Computed values

zinc-blende BeS in F-43m by DFT (PBEsol) => average κ_L at 300 K 182.6 W/m-K, mean κ_lat of the monoisotopic crystal at T = 300 K 202.2 W/m-K
NaCl-type barium monosulfide, pressurized to 2 GPa by PBE0 => calculated band gap 3.81 eV; vs measured: BaS (Fm-3m) at ambient pressure: band gap 3.88 eV
cubic Ag3Al in Fm-3m by DFT (PBE) => V/N 17.2 Å3/atom
rhombohedral AlCNZr in R3m by MACE-MPA-0 (machine-learned potential) => formation energy from the elements -0.77 eV per atom
AuCu3-type In3Y, -4.5% biaxial strain parallel to (001) by r2SCAN meta-GGA => average DOS within approximately ±0.2 eV of the Fermi level 0.491 states/eV per atom, orientationally averaged unscreened plasma frequency 6.396 eV, intraband plasma energy for polarisation parallel to the basal plane 6.588 eV, Drude plasma energy ħω_p along the c axis 5.993 eV, ρ_0λ averaged over transport directions 11.39 10⁻¹⁶ Ω m², basal-plane ρλ 10.73 10⁻¹⁶ Ω m²
Pt2CuAl in P4/mmm by MACE-MPA-0 (machine-learned potential) => formation energy from the elements -0.71 eV per atom
zinc-blende boron monophosphide in F-43m, uniaxial strain ∥ [110]: -1% by PET-MAD-S 1.6 (machine-learned potential) => V/N 11.6 Å3/atom; vs measured: unstrained BP (F-43m): volume 11.68 Å³/atom (diffraction)
B3 zinc monoxide by DFT (PBEsol) => average κ_L at 300 K 52.39 W/m-K, mean κ_lat of the monoisotopic crystal at T = 300 K 58.86 W/m-K; vs measured: ZnO (wurtzite, P63mc): thermal conductivity 0.54 W/(cm K), or 54 W/(m K) (300 K)